Simulation summary

formula, space group, system, method, result, experimental value
tetragonal RuRh8, I4/mmm, +1% isotropic strain within the (001) plane, PET-OMAD-S (machine-learned potential), cell volume per atom 13.6 Å3/atom, -
FeMoCo16, C2/m, -, MACE-MPA-0 (machine-learned potential), cell volume per atom 11.2 Å3/atom, -
monoclinic C2N4O4S3, C2/c, pressurized to 3 GPa, SCAN+rVV10, electron effective mass m* 2.66 m_e, -
HfTa2Ge2, P4/mbm, +1% uniaxial strain along [110], DFT (r2SCAN), unit-cell parameter a 6.975 Å; c 3.527 Å; density 13.27 g/cc; mean NN distance 2.646 Å; shortest Ta nearest-neighbour distance 2.651 Å; maximum first-shell bond length around tantalum 2.741 Å, -
trigonal Hf3TaP4, P3m1, -, DFT (r2SCAN), cell volume per atom 17.4 Å3/atom, -
wurtzite GaAs, P63mc, -, PET-OMAD-S (machine-learned potential), cell volume per atom 22.7 Å3/atom, GaAs (F-43m): volume = 22.59 Å³/atom (diffraction)
tetragonal Zr5Cu2In, I4/mmm, constrained to the Zr5Cu2Al lattice, DFT (r2SCAN), mean density of states in a window of roughly ±0.2 eV centred on EF 0.799 states/eV per atom, -
Cr2Te2ClI, Pmm2, -, TM, magnetization M 1.01 μ_B/atom, -